First-principles data

monoclinic Cu2Ga2SeS3 (C2, monoclinic) by PET-OMAD-S (machine-learned potential) → polycrystalline shear modulus in the Voigt-Reuss-Hill approximation 32.28 GPa, E_VRH 85.20 GPa, ω_max(Γ) of the simulation cell 341.0 cm^-1, energy relative to the composition-weighted average of CuGaSe2 and CuGaS2 in their I-42d forms 3.946 meV per atom, Poisson's ratio from the Hill-averaged bulk and shear moduli 0.320, longitudinal sound velocity vl (polycrystalline) 5.025 km s⁻¹
tetragonal Mg5Zn2O7 (I4/mmm, tetragonal), under 5 GPa by rigid-ion Morse (force field) → cell volume per atom 9.1 Å³ per atom
rhombohedral La2VNiO6 (R-3, rhombohedral) by PBEsol (remark: not the ground state) → min. optical phonon freq. at Γ (imag. as negative) 39.01 cm^-1
Ru6GeSi2 (P-62m) by PBEsol → density of states N(E) averaged over approximately EF ± 0.2 eV 0.914 states/eV per atom, polycrystalline shear modulus in the Voigt-Reuss-Hill approximation 97.08 GPa, E_VRH 259.4 GPa, elastic modulus C11 375.0 GPa, elastic modulus C12 255.9 GPa, elastic modulus C13 180.1 GPa
Au3Sn6Bi2Sb (C2/m) by PET-OMat-S (machine-learned potential) → cell volume per atom 27.2 Å³ per atom
Cs2SrMgBi2 (P-4m2) by LAK → cell volume per atom 46.3 Å³ per atom
tetragonal LiZn2GaSe4 (I-42m, tetragonal) by PBEsol → static relative permittivity 9.5
orthorhombic Sr2Cd3O5 (Cmmm, orthorhombic) by PET-OMat-S (machine-learned potential) → cell volume per atom 16.6 Å³ per atom
trigonal PtSSe (P-3m1, trigonal) by rVV10 → density of states N(E) averaged over approximately EF ± 0.2 eV 0.123 states/eV per atom
α-selenium dioxide, under biaxial strain of -3% in the (001) plane by LDA → E(ε) − E(0) 6.744 meV per atom, mean in-plane stress σ∥ (positive = tensile) -2.946 GPa
monoclinic Ta10ZrV (C2/m, monoclinic) by PET-OMat-S (machine-learned potential) → polycrystalline transverse sound velocity 1.392 km s⁻¹, ΘD (elastic) 178.8 K
rhombohedral InAl2CNO (R-3m, rhombohedral) by MACE-MPA-0 (machine-learned potential) → polycrystalline shear modulus in the Voigt-Reuss-Hill approximation 79.35 GPa, E_VRH 206.6 GPa, elastic modulus C11 317.6 GPa, elastic modulus C12 131.5 GPa, elastic modulus C13 101.2 GPa, elastic modulus C33 271.4 GPa
Cs2KCu3As2 (R-3m) by HSE06 (remark: doubtful) → electron effective mass m* 0.30 m₀
SiH3Br (Cmc21) by r2SCAN+D3(BJ) → cell volume per atom 17.2 Å³ per atom
triclinic BaCa8As2P4 (P1, triclinic) by TASK → directionally averaged hole effective mass (harmonic mean) 0.906 m₀
K2SeS (P63mc) by HSE06 → calculated Eg^dir 2.151 eV
cubic cesium silver bismuth chloride by PBEsol → cell volume per atom 30.4 Å³ per atom; vs expt.: volume = 31.43 Å³/atom (293 K, diffraction)
tetragonal LaPtAlSi2 (I4mm, tetragonal) by PBEsol → min. optical phonon freq. at Γ (imag. as negative) 78.21 cm^-1, phonon-limited basal-plane resistivity at 300 K 27.06 uOhm cm, phonon resistivity ρph parallel to c at T = 300 K 44.75 uOhm cm, e-ph coupling constant 0.647, mean free path le of conduction electrons at 300 K 5.953 nm
monoclinic Cu2GeSTeSe (P21, monoclinic), in the Cu2SnSTeSe lattice by HSE06 → calculated Eg^dir 0.587 eV
tetragonal BeAgAuSiS4 (I-4, tetragonal) by r2SCAN+SOC (remark: doubtful: the cell and its end members may not have kept one structure) → energy relative to the composition-weighted average of BeAg2SiS4 and BeAu2SiS4 in their I-4 forms -2.286 meV per atom
VS2 (P63mc) by LDA (remark: doubtful) → cell volume per atom 15.7 Å³ per atom
tetragonal AgCd2InS4 (I-42m, tetragonal), under 3 GPa by r2SCAN+rVV10 → cell volume per atom 23.6 Å³ per atom
trigonal PbRuTeO6 (P312, trigonal) by HSE06 → largest local spin magnetic moment μ_spin 1.317 Bohr magnetons
cubic AuPbBi (F-43m, cubic) by SCAN+rVV10 → cell volume per atom 27.7 Å³ per atom